Calculated properties

- YScIn2N4 [P2/m], +2.4% biaxial strain in the (001) plane: PBEsol calculated band gap 1.5 eV
- Zn5Zr [Cmmm, No. 65]: r2SCAN lattice parameter a 4.025 Å, length of lattice vector b 11.32 Å, cell length c 4.117 Å, crystallographic density D_x 7.404 g/cc, mean nearest-neighbour distance 2.668 Å
- Hf3SSe5 [P31m, No. 157]: r2SCAN+D3(BJ) electron effective mass m* 0.51 mₑ
- AsBr2ISr3 [P4/mmm, No. 123]: HSEsol elastic modulus C13 9.15 GPa, elastic modulus C33 83.70 GPa, elastic modulus C44 13.72 GPa, Poisson's ratio (Voigt–Reuss–Hill average) 0.243, polycrystalline longitudinal sound velocity 3.737 km s⁻¹, transverse sound velocity v_t of the polycrystalline aggregate 2.176 km s⁻¹
- Cu3InO6Y2 [C2/m, No. 12]: r2SCAN lowest ω_opt(Γ) (< 0 if imaginary) 36.57 cm⁻¹, average ε_∞ 4.766, mean long-wavelength refractive index 2.183
- Sn5Ge2Si3 [Imm2]: LDA mean density of states in a window of roughly ±0.2 eV centred on E_F 0.083 states/eV per atom
- B2AsN [P-4m2], +1.5% biaxial strain in the (001) plane, other dimensions held: GFN1-xTB (tight binding) total energy per atom referenced to zero strain 6.677 meV per atom, avg. in-plane stress (+ = tension) 7.203 GPa
- Cu3Pt2 [R-3m, No. 166], under biaxial strain of -1.2% in the (0001) plane: SevenNet-l3i5 (machine-learned potential) total energy per atom referenced to zero strain 4.635 meV per atom, avg. in-plane stress (+ = tension) -4.670 GPa
- CaAg2As2 [I4/mmm]: PBEsol (ρλ)_c 11.97 10⁻¹⁶ Ω m²
- ordered Ba0.5Sr0.5GaAl [P4mm, No. 99]: r2SCAN (remark: doubtful) mean density of states in a window of roughly ±0.2 eV centred on E_F 0.154 states/eV per atom
- sinoite (N2OSi2), strained +2.25% in shear between [001] and [100]: r2SCAN (remark: without LO-TO splitting) highest optical phonon frequency at Γ 1081 cm⁻¹
- HfPtScZn [P4mm, No. 99]: optB88-vdW cell volume per atom 18 Å³/atom
- C2HfZr2 [R-3m, No. 166], lattice parameters set to HfTi2C2 values: r2SCAN e-ph resistivity at 300 K (I ∥ ab) 13.00 micro-ohm cm, c-axis electron-phonon resistivity at 300 K 19.28 micro-ohm cm, e-ph coupling constant 0.169, electron mean free path (EMFP) at 300 K 14.05 nm
- CoFeTa4 [I422, No. 97], strained +3% in shear between [110] and [001]: r2SCAN (remark: without LO-TO splitting) highest optical phonon frequency at Γ 304 cm⁻¹
- Ag3HfLiSe4 [P-43m, No. 215]: r2SCAN+SOC cell volume per atom 26 Å³/atom
- MgAgAs-type LuNiSb: LDA calculated band gap 0.2 eV
- RuTi3 [Fm-3m, No. 225]: r2SCAN relative total energy (Immm phase taken as zero) 71.69 meV per atom
- CoPt4 [I4/mmm, No. 139]: PBEsol mean density of states in a window of roughly ±0.4 eV centred on E_F 1.294 states/eV per atom, spin polarisation in the vicinity of the Fermi level -13.95 %, largest single-site spin moment (m_max) 1.965 μB
- In2STe2 [Imm2, No. 44]: r2SCAN Debye temperature from elastic constants 159.0 K
- GeZn [C2/m, No. 12]: optB86b-vdW mean density of states in a window of roughly ±0.2 eV centred on E_F 0.209 states/eV per atom, mean magnitude of the group velocity on the Fermi surface 9.608 10⁵ m/s
- BiNi2 [Fd-3m, No. 227]: r2SCAN lowest ω_opt(Γ) (< 0 if imaginary) 29.99 cm⁻¹
- NbRuSi2 [P4/nmm]: PBEsol cell volume per atom 15 Å³/atom
- ordered Mg0.8Zn0.2O [R-3m, No. 166]: HSE06 calculated band gap 5.3 eV
- PtS2 [Fd-3m, No. 227]: r2SCAN (remark: without LO-TO splitting) highest optical phonon frequency at Γ 353 cm⁻¹ [measured: PtS2 (P-3m1): highest zone-centre phonon = 343 cm⁻¹ (film, Raman)]